First-principles data

| Crystal | Symmetry | System | Method | Remark | ω_max(Γ) [cm-1] | experiment |
|---|---|---|---|---|---|---|
| cubic La₃Al | Pm3̄m | - | PET-OMat-S (machine-learned potential) | without LO-TO splitting | 141 | - |
| cubic Ca₂TiRuO₆ | Fm3̄m | - | SevenNet-0 (machine-learned potential) | without LO-TO splitting | 824 | - |
| trigonal YInAlN₃ | P3m1 | - | DFT (PBEsol) | without LO-TO splitting | 628 | - |
| tetragonal ordered Cd₀.₅Hg₀.₅Te | P4̄m2 | -2% uniaxial strain along [100] | PET-MAD-S 1.6 (machine-learned potential) | without LO-TO splitting | 143 | - |
| tetragonal BaPbSn₂O₆ | I4mm | - | MACE-MPA-0 (machine-learned potential) | without LO-TO splitting | 660 | - |
| ordered AlSe₀.₅S₀.₅ | - | two-dimensional (2D) nanosheet, -2% biaxial strain in its plane | DFT (PBE) | without LO-TO splitting | 477 | - |
| InGaP2 | P-4m2 | on the lattice of InGaAs2 | DFT (PBEsol) | without LO-TO splitting | 291 | unstrained InGaP2 (alloy, F-43m): highest zone-centre phonon = 372 cm⁻¹ (infrared transmission) |
| ZrTiN2 | P4/mmm | -1.5% uniaxial strain along [001] | DFT (PBE) | without LO-TO splitting | 588 | - |
| rhombohedral ordered ZnS₀.₅Te₀.₅ | R3m | +1.6% biaxial strain in the (0001) plane | Stillinger-Weber (force field) | without LO-TO splitting | 408 | - |
| tetragonal NbP | I4₁md | - | PET-OMAD-S (machine-learned potential) | without LO-TO splitting | 375 | highest zone-centre phonon = 389.2 cm⁻¹ (non-centrosymmetric body-centred tetragonal (NbAs type), single crystal, 300 K, polarized micro-Raman) |
| hexagonal BiTeCl | P6₃mc | +3% biaxial strain in the (0001) plane | PBE+D3(BJ) | without LO-TO splitting | 183 | - |
| In2GaAs3 | I-4m2 | - | DFT (PBEsol) | without LO-TO splitting | 240 | - |